* BaMo₂(PO₄)₃ (No. 9): r²SCAN+U volume per atom 14.2 A^3/atom; vs observed: BaMo2(PO4)3 (R-3c): volume = 13.52 Å³/atom (diffraction)
* Ti₂Ta₃C₃N₂ (No. 160): r²SCAN volume per atom 10.5 A^3/atom
* Ca₂Mg₄As₃P (No. 156): r²SCAN+rVV10 volume per atom 22.6 A^3/atom
* CuRhF₆ (No. 148): HSE06 volume per atom 11.7 A^3/atom
* ThRu2P2 (I4/mmm): r²SCAN volume per atom 17.0 A^3/atom
* PbPd₂O₄ (No. 88): PBE volume per atom 12.9 A^3/atom
* copper manganite (No. 15): r²SCAN volume per atom 10.3 A^3/atom; vs observed: CuMn2O4 (Fd-3m): volume = 10.25 Å³/atom (diffraction)
* Na₂CoFe₂O₅ (No. 9): r²SCAN volume per atom 12.9 A^3/atom
* Mg₃Rh (No. 63): r²SCAN volume per atom 18.5 A^3/atom; vs observed: Mg3Rh (P63cm): volume = 18.62 Å³/atom (diffraction)
* Li₂ThP₂ (No. 164): r²SCAN+rVV10 volume per atom 20.6 A^3/atom
* Li₇Ag₅Se₆ (No. 5): r²SCAN volume per atom 19.5 A^3/atom
* AlSe₄S₂Br₃ (No. 2): r²SCAN+D4 volume per atom 32.3 A^3/atom
* Lu₂Ni₆Zn₁₁ (No. 155): r²SCAN volume per atom 13.8 A^3/atom
* GeAsH4Cl3 (P1): r²SCAN+D4 volume per atom 18.1 A^3/atom
* C₄N₄S (No. 2): r²SCAN+D4 volume per atom 15.3 A^3/atom
* ZnBe₃Se₄ (No. 121): r²SCANh volume per atom 18.4 A^3/atom
* β-dirubidium oxalate: HSE06 volume per atom 16.5 A^3/atom; vs observed: volume = 16.09 Å³/atom (diffraction)
* ScNbSe₂ (No. 194), spin-restricted: r²SCAN volume per atom 18.8 A^3/atom
* double perovskite Ba₂CaIrO₆: PBE volume per atom 15.0 A^3/atom; vs observed: volume = 14.63 Å³/atom (298 K, diffraction)
* Co5Pd (P4/nmm): r²SCAN volume per atom 11.7 A^3/atom
* ErRu₂Ge₂ (No. 139): PBE volume per atom 17.8 A^3/atom
* yttrium nickel manganite (No. 14): r²SCAN+U volume per atom 10.8 A^3/atom
* TiNi₂Al₅ (No. 123): r²SCAN volume per atom 13.7 A^3/atom
* Sr₂VO₄ (No. 14): r²SCAN+U volume per atom 15.2 A^3/atom; vs observed: Sr2VO4 (I4/mmm): volume = 13.22 Å³/atom (diffraction)
* MnCoNiAs (No. 129): r²SCAN volume per atom 12.2 A^3/atom
* CaMg₃Mn₄O₁₂ (No. 204): r²SCAN+U volume per atom 9.5 A^3/atom
* Li2CuAuO4 (P42/mnm): r²SCAN volume per atom 10.7 A^3/atom
* La₄Mg₂PdGe₃ (No. 71): r²SCAN volume per atom 26.0 A^3/atom
* Mn2TiRuO6 (R3): r²SCAN+U volume per atom 10.9 A^3/atom
* Li₂MgS₂ (No. 156): HSE06 volume per atom 17.6 A^3/atom
* anti-Ruddlesden-Popper Ca₄Sb₂O (No. 139): r²SCAN volume per atom 25.5 A^3/atom; vs observed: volume = 25.53 Å³/atom (diffraction)
* LaAuAs₂ (No. 11): r²SCAN volume per atom 22.8 A^3/atom